Simulation summary

VO2(B) [C2/m]
functional: PBE
density: 4.005 g/cm³
mean distance to the nearest neighbour: 1.816 Å
lattice constant a: 12.02 Å
lattice constant b: 3.722 Å
lattice constant c: 6.428 Å
β of the conventional cell: 107.0 °
lab value: density = 4.05 g/cm³ (VO2(B)), a = 12.093, b = 3.702, c = 6.433 Å (on the paper's own axes)

InAl3As4 [P-4m2]
functional: PBE
density: 4.127 g/cm³
mean distance to the nearest neighbour: 2.510 Å
lattice constant a: 4.130 Å
lattice constant c: 11.69 Å
mean distance from the In site to its 4 nearest neighbours: 2.640 Å